First-principles data

Crystal  Symmetry  System  Theory  Remark  Result  experiment
Ru3Sc2Ti  P-3m1, #164  -  PBE  doubtful: it includes the strain energy of another functional's geometry  formation energy -0.6 eV/atom  -
GaInO6Sc2  R3, #146  -  SevenNet-l3i5 (machine-learned potential)  -  volume 12 Å³/atom  -
(11-20)-oriented trigonal LiNbO3 surface  -  10.4 Å thick film  PBE  -  ionization energy 6.7 eV  -
alpha-OSn  P4/nmm, #129  -  LDA  -  volume 17 Å³/atom  volume = 18.13 Å³/atom (296 K, diffraction)
(001)-oriented AlMn2Sb surface  P21, #4  14.8 Å thick film  revPBE  doubtful: it includes the strain energy of another functional's geometry  surface energy 0.8 J/m2  -
AgAlF6KRb  F-43m, #216  V_Ag^0, relative to the pure elements, supercell of 40 atoms  SevenNet-l3i5 (machine-learned potential)  -  formation energy 0.3 eV  -
S5Se3Sn2Zr2  Cm, #8  Se_Sn^0 (next to 5 S and 1 Se), relative to the pure elements, supercell of 24 atoms  SevenNet-0+D3(BJ) (machine-learned potential)  -  formation energy 2.1 eV  -
B11 ZrAg  P4/nmm  (001) surface, 19.6 Å film  LDA  -  work function 4.2 eV  -
cubic CdS  F-43m, #216  -  PBEsol  -  lattice constant a 5.835 Å; density 4.831 g/cm³; mean distance to the nearest neighbour 2.526 Å; shortest distance between two atoms 2.526 Å  a = 5.82 Å (cubic, X-ray diffraction), density = 4.82 g/cm³ (cubic)
(010)-oriented InN6Sc5 surface  Cmmm, #65  6.8 Å thick film  PBE  -  ionization energy 3.8 eV  -
C  R-3m  sheet, 2 layers  rVV10  doubtful: the cell's symmetry or starting geometry may have kept it from a lower structure  cleavage energy 0.5 J/m2  -
orthorhombic tridymite (O2Si)  C2221, #20  (110) surface, 13.2 Å thick film  revPBE  -  ionization energy 6.0 eV  O2Si (amorphous): ionisation energy = 9.4 eV